Computed values

Q: What does PET-OMAD-S (machine-learned potential) give for TiIrGe (space group P63/mmc, No. 194)?
A: The volume per atom is 15 Å3/atom.

Q: What does hybrid DFT (HSE06) give for ScPd2Al3 (space group P6/mmm, No. 191)?
A: The volume per atom is 17 Å3/atom.

Q: What does GFN1-xTB (tight binding) give for ordered Sn0.5Ge0.5 (space group P-6m2, No. 187)?
A: The volume per atom is 29 Å3/atom.

Q: What does TPSS give for Fe (space group Fm-3m, No. 225) (at 5 GPa) (remark: doubtful)?
A: The volume per atom is 10 Å3/atom.
In the lab, Fe (Fm-3m) at ambient pressure shows a volume of 11.58 Å³/atom (diffraction).

Task: estimate the r2SCAN+rVV10 result for Ca2V2O7 (space group P-1, No. 2) (remark: doubtful: the cell isn't fully relaxed).
Answer: volume per atom 13 Å3/atom

Task: estimate the DFT (r2SCAN) result for Pd2AuIn4 (space group C2/m, No. 12).
Answer: volume per atom 22 Å3/atom

Task: estimate the DFT (PBEsol) result for OsPt4 (space group I4/m, No. 87).
Answer: volume per atom 15 Å3/atom

Task: estimate the DFT (LDA) result for ScNaSSe (space group R3m, No. 160).
Answer: volume per atom 23 Å3/atom

Q: What does DFT (r2SCAN) give for ordered K0.25Na0.25Li0.5BeP (space group C2/m, No. 12)?
A: The volume per atom is 16 Å3/atom.

Task: estimate the r2SCAN+rVV10+SOC result for Nb3Mo2 (space group Fmmm, No. 69).
Answer: volume per atom 17 Å3/atom

Q: What does DFT (LDA) give for Bi3AsS3Te3 (space group Pm, No. 6)?
A: The volume per atom is 27 Å3/atom.

Task: estimate the PET-OMat-S (machine-learned potential) result for Sr2Mg2PdPtSi4 (space group C222, No. 21).
Answer: volume per atom 20 Å3/atom

Task: estimate the PET-OMat-S (machine-learned potential) result for La2Se3 (space group R-3c, No. 167).
Answer: volume per atom 34 Å3/atom

Task: estimate the hybrid DFT (HSE06) result for Ag2ZnGeTe4 (space group I-4, No. 82).
Answer: volume per atom 31 Å3/atom

Q: What does MACE-MPA-0 (machine-learned potential) give for Hg2SiSe2S2 (space group P1)?
A: The volume per atom is 26 Å3/atom.

Q: What does DFT (r2SCAN) give for NiSn (space group P63/mmc, No. 194)?
A: The volume per atom is 17 Å3/atom.
Measurements on it find a volume of 18.18 Å³/atom (diffraction).

Task: estimate the hybrid DFT (HSE06) result for Mg2CdHg4S7 (space group R3m, No. 160) (+1.5% equibiaxial strain in (0001)).
Answer: volume per atom 25 Å3/atom

Q: What does DFT (r2SCAN) give for LaAu2Si2 (space group I4/mmm, No. 139)?
A: The volume per atom is 20 Å3/atom.
Experimentally, LaAu2Si2 (I4/mmm) has a volume of 19.15 Å³/atom (diffraction).

Q: What does MS2 give for KNaCdTe2 (space group I-4m2, No. 119)?
A: The volume per atom is 33 Å3/atom.

Q: What does DFT (r2SCAN) give for PbGeSi6 (space group Cm, No. 8)?
A: The volume per atom is 22 Å3/atom.

Task: estimate the SevenNet-l3i5 (machine-learned potential) result for TiNi4Pt (space group F-43m, No. 216).
Answer: volume per atom 12 Å3/atom

Task: estimate the MACE-MPA-0 (machine-learned potential) result for ZrZnGa2 (space group P4/mmm, No. 123).
Answer: volume per atom 17 Å3/atom

Task: estimate the DFT (r2SCAN) result for Sb3O4I (space group P4/mmm, No. 123).
Answer: volume per atom 18 Å3/atom

Q: What does BEEF-vdW give for Cs2GeCl5I (space group I4mm, No. 107)?
A: The volume per atom is 36 Å3/atom.